DFT results

With DFT-HSE06, we obtain for SrCaPd2Al4Si2 in C2 (+1.2% biaxial strain in the (100) plane) a calculated band gap of 0.0 eV.

With DFT-PBEsol, we obtain for CsCr5Se8 in C2/m (at 0.5 GPa) (remark: doubtful: the gap is so narrow that the bands may be crossed or inverted) a calculated band gap of 0.0 eV.

With DFT-HSE06, we obtain for MnSe2 in P-3m1 (spins up-up-down) a calculated band gap of 0.0 eV.

With HSE06+D3(BJ), we obtain for Hf4TaS9Te in P3m1 a calculated band gap of 0.0 eV.

With HISS, we obtain for R-phase NiTi in P-3 (+3.38% shear strain between [0001] and [1-100]) a calculated band gap of 0.0 eV. In experiments on unstrained NiTi (austenite, Pm-3m), the band gap is 0 eV (metallic, no gap).

Calculations on CaAu4In2Sn in R-3m with DFT-HSE06 yield a calculated band gap of 0.0 eV.

Calculations on MgCdZn2Te4 in Amm2 with vdW-DF-cx yield a calculated band gap of 1.1 eV.

Calculations on HfZrB2 in P4/mmm with DFT-r2SCAN yield a calculated band gap of 0.0 eV.

With DFT (LDA), we obtain for Nb2CrMn3Ru6 in C2/m a calculated band gap of 0.0 eV.

Calculations on C18H10Cl2O2S2 in P-1 (at 2 GPa) with r²SCAN+D3(BJ) yield a calculated band gap of 1.3 eV. Experimentally, C18H10Cl2O2S2 (P-1) at ambient pressure has an optical gap of 2.08 eV (295 K, optical spectroscopy).

With DFT-HSE06, we obtain for Au4Ag3CdIn in P-1 (P-1 order with 67% unlike pairs) a calculated band gap of 0.0 eV.

Calculations on K2S3 in Cmc21 (+1.6% uniaxial strain along [100]) with evGW0@r²SCAN yield a calculated band gap of 3.4 eV.